Simulation summary

Task: estimate the HSEsol result for SrSiO3 (P-1).
Answer: theoretical E_gap 6.23 eV

Task: estimate the PBE0 result for layered perovskite Ca3Ti2O7.
Answer: theoretical E_gap 4.86 eV
As measured, it has a band gap of 3.94 eV (single crystal, 300 K, optical absorption).

Task: estimate the r2SCAN+rVV10 result for Ba3Bi2MgO9 (P-3m1).
Answer: theoretical E_gap 0.00 eV

Task: estimate the DFT-HSE06 result for ordered GeTe0.2Se0.8 (R3m).
Answer: theoretical E_gap 0.57 eV